First-principles data

Q: What does PBEsol give for lanthanum aluminum oxide (space group P-3m1)?
A: The formation energy is -2.79 eV/atom.
In the lab, LaAlO3 (perovskite, R-3c) shows a formation enthalpy of -1801.6 kJ/mol (298 K).

Q: What does PBEsol give for Ni2Pt2Co3 (space group I4/mmm) (remark: doubtful: it includes the strain energy of another functional's geometry)?
A: The formation energy is 0.00 eV/atom.

Task: estimate the PBEsol result for HfVO4 (space group P21).
Answer: formation energy -2.92 eV/atom

Task: estimate the SevenNet-0 (machine-learned potential) result for caesium dichloroiodide (space group R-3m) (remark: doubtful: it relaxed to a cell whose proportions differ from the given one's by over 8%).
Answer: formation energy -1.24 eV/atom
When CsICl2 (R-3m) is measured, the formation enthalpy is -511 kJ/mol (powder, reaction calorimetry with aqueous silver nitrate).